Calculated properties

formula	space group	system	measured	method	remark	result
orthorhombic Na3PS4	Pmn21, #31	-	-	HSE06	-	formation energy -0.94 eV atom⁻¹
RbAgRuCl6	P312	on the lattice of KAgRuCl6	-	r2SCAN	doubtful: the gap is so narrow that the bands may be crossed or inverted	calculated band-gap energy 0.02 eV
tetragonal EuCuSF	P4/nmm, #129	-	-	r2SCAN	-	largest local spin magnetic moment μ_spin 6.552 μB
NbWCo10	P312	-	-	SevenNet-0 (machine-learned potential)	-	average volume per atom 11.7 Å³/atom
rhombohedral Zn3InAlS6	R3, #146	-	-	HSE06	-	calculated band-gap energy 3.15 eV
ZnHg2STe2	P3m1	-	-	PBEsol	-	average volume per atom 29.3 Å³/atom
hexagonal PtMo2Se4Te2	P-6m2, #187	-	-	SCAN+rVV10	-	formation energy -0.43 eV atom⁻¹
Hf3Al5	Pmmm	on the lattice of Hf3Ga5	-	r2SCAN	-	N(E) within ~0.2 eV of EF 0.450 states/eV per atom
tetragonal Ti2CoNi	I4/mmm, #139	in the unit cell of Ti2CoAl	-	PBEsol	-	N(E) within ~0.2 eV of EF 1.628 states/eV per atom
trigonal Li2HfF6	P-31m, #162	pressurized to 3 GPa	Li2HfF6 (P-31m) at ambient pressure: volume 11.06 Å³/atom (293 K, diffraction)	HISS+SOC	-	average volume per atom 10.5 Å³/atom
trigonal Nb2Sn3S2Se8	P3m1, #156	-	-	HSE06	-	N(E) within ~0.4 eV of EF 0.197 states/eV per atom
tetragonal TaCu5	P4/mmm, #123	-	-	r2SCAN	doubtful: two programs disagree under PBEsol	refractive index n (λ = 193 nm) 1.539
monoclinic Rb2AsGeH	P21/m, #11	-	-	evGW0@PBEsol	-	calculated lowest direct bandgap 1.146 eV
monoclinic Cd4PbS3Te2	Cm, #8	-	-	PBEsol	-	formation energy -0.41 eV atom⁻¹
trigonal MoSiGe	P3212, #153	(11-20)-plane biaxial strain: -0.75%	-	HSE06	-	calculated lowest direct bandgap 0.935 eV
trigonal TaTi5C4	P3m1, #156	-	-	HSE12s	-	calculated band-gap energy 0.00 eV